Compound; Space group; Case; Functional; Remark; Result; experimental value
Cd3HgSn4S4; Cm; +1% uniaxial strain along [001]; GGA-PBEsol; -; "longest Cd–X distance (X = first-shell neighbor) 3.465 Å; ⟨ε⊥⟩ -0.346 %"; -
ScTi; P-6m2; superlattice with 3/3 periodicity; HSE; doubtful: it includes the strain energy of another functional's geometry; E_form 0.07 eV/atom; -
K2TlVSe4; I-42m; at a pressure of 0.5 GPa; GGA-PBEsol; doubtful; static εr 14.4; -
TiAs; P-6m2; -; r²SCAN; -; net spin moment 0.45 μ_B/atom; -
Ac3O4Br; P4/mmm; -; GGA-PBEsol; -; E_form -3.25 eV/atom; -
Tl2PbI3Cl; Cm; -; r²SCAN; -; highest Γ-point phonon frequency of the simulation cell 147.3 cm-1; -
Ba2MgTe2F2; P-4m2; -; GGA-PBEsol; doubtful; hole eff. mass (directional harmonic avg.) 0.758 m0; -
NiSn; P63/mmc; -; PET-OMat-S (machine-learned potential); without LO-TO splitting; top zone-centre optical mode 250 cm-1; -
CsNaCdS2; I-4m2; -; r²SCAN+D3(BJ); -; average volume per atom 27.3 Å³ per atom; -
L12 Ni3Si; -; ε = +2% along [110], all other strain components zero; r²SCAN; without LO-TO splitting; top zone-centre optical mode 327 cm-1; -
ordered Nb0.875Ta0.125; I4/mmm; -; PET-MAD-S 1.6 (machine-learned potential); -; B0 108 GPa; -
Heusler FeCo2Ga; -; +1.6% equibiaxial strain in (001); HSE; without LO-TO splitting; top zone-centre optical mode 254 cm-1; -
Zn2Pb2AsP2Sb; C2; -; HSE; -; average volume per atom 26.8 Å³ per atom; -
CdZn3S2Se2; Pm; -; HISS; -; "transverse sound velocity vt of the polycrystalline aggregate 2.422 km/s; Debye temperature derived from elastic moduli 286.2 K"; -
LaAlH6; Fm-3m; -; evGW@r²SCAN; -; theoretical bandgap 5.18 eV; -
pyrite-type SiAs2; Pa-3; -; PET-OMAD-S (machine-learned potential); -; average volume per atom 18.3 Å³ per atom; volume = 18.21 Å³/atom (diffraction)